First-principles data

PBEsol predicts that PtRuHfSi$_2$ [#119] has an elastic constant C33 of 375.8 GPa, an elastic constant C44 of 72.28 GPa, a Drude plasma energy (mean over directions) of 5.002 eV, a Drude plasma energy (in the basal plane) of 4.388 eV, a Drude plasma energy (along c) of 6.045 eV and a resistivity times mean free path, ρλ (mean over directions) of 13.12 10⁻¹⁶ Ω m².

HSE06@PBE predicts that B$_2$NP [#122] (+1.5% biaxial strain in the (110) plane, other dimensions held) has a computed smallest direct gap of 3.315 eV.

PBEsol predicts that D022 VAl3 [I4/mmm] (remark: without LO-TO splitting) has a highest zone-center phonon frequency of 392 cm⁻¹.

GFN1-xTB (tight binding) gives cooperite (platinum(II) sulfide) (remark: doubtful: it relaxed to a cell whose proportions differ from the given one's by over 8%) a volume of 19 Å³ per atom. Measurements on it find a volume of 18.36 Å³/atom (diffraction).

PBEsol predicts that LiBGeO$_4$ [#82] (+0.8% biaxial strain in the (001) plane) has a lattice constant a of 4.549 Å, a lattice constant c of 6.844 Å, a density of 3.620 g/cm³, a mean distance to the nearest neighbour of 1.594 Å, a shortest distance from B to its first shell of neighbours of 1.478 Å and a longest distance from B to its first shell of neighbours of 1.478 Å. When unstrained LiBGeO4 (I-4) is measured, a = 4.508 Å (powder XRD).

LDA gives 3C-silicon carbide [#216] (+3% biaxial strain in the (110) plane, other dimensions held) a mean electron effective mass of 0.30 electron masses. When unstrained SiC (zincblende, F-43m) is measured, the electron mass is 0.31 m_e.

r2SCAN predicts that VHf$_3$N$_4$ [#123] has a computed band gap of 0.0 eV.

PBEsol gives AlIn$_2$PAs$_2$ [#119] a lowest optical phonon at the zone centre (negative if imaginary) of 56.60 cm⁻¹.

PBEsol gives antifluorite lithium selenide [#225] a bulk modulus of 35 GPa.

LAK gives SnGe4Pb [I-4m2] a computed band gap of 0.0 eV.

PBEsol gives Zr$_3$HfN$_4$ [#123] an elastic constant C33 of 596.8 GPa, an elastic constant C44 of 127.0 GPa, a Poisson's ratio (Hill average) of 0.248, a longitudinal speed of sound in a polycrystal of 7.397 km/s, a transverse speed of sound in a polycrystal of 4.280 km/s and an elastic Debye temperature of 623.1 K.

r2SCAN gives tungsten (-1% biaxial strain in the (001) plane) a density of states within about 0.2 eV of the Fermi level of 0.396 states/eV per atom, a mean Fermi velocity of 8.695 10⁵ m/s, a Drude plasma energy (mean over directions) of 7.599 eV, a Drude plasma energy (in the basal plane) of 7.619 eV, a Drude plasma energy (along c) of 7.559 eV and a resistivity times mean free path, ρλ (mean over directions) of 8.737 10⁻¹⁶ Ω m². Experimentally, W (Im-3m) has a product of resistivity and mean free path of 10.1 10⁻¹⁶ Ω m² (film, by Fuchs' model, Fuchs-Sondheimer fit of resistivity against thickness). Experimentally, unstrained W (Im-3m) has a plasma energy of 6.4 eV, a plasma energy of 6.2 eV (295 K, Drude fit) and a plasma energy of 6.41 eV (Drude fit by eye to infrared optical constants).

PBEsol on HSE06 bands with spin–orbit coupling predicts that AlBNAs [#160] (-2% biaxial strain in the (0001) plane) has an electron mobility at 300 K (mean over directions) of 411.6 cm²/(V s), an electron mobility at 300 K (in the strained plane, on average) of 377.1 cm²/(V s) and an electron mobility at 300 K (normal to the strained plane) of 480.7 cm²/(V s).

LDA gives Cu2O [Pn-3m] (at 4 GPa) a hole mass (harmonic mean over directions) of 0.340 m_e. In the lab, Cu2O (Pn-3m) at ambient pressure shows a hole mass of 0.58 m_e (cyclotron resonance).

PET-MAD-S 1.6 (machine-learned potential) predicts that zinc-blende boron phosphide (at 2 GPa) has a volume of 12 Å³ per atom. Experimentally, BP (F-43m) at ambient pressure has a volume of 11.68 Å³/atom (diffraction).

PBEsol predicts that rock-salt NbC [Fm-3m] has a resistivity at 300 K of 18 μΩ cm. In experiments on it, the resistivity is 51.1 μΩ cm (cubic).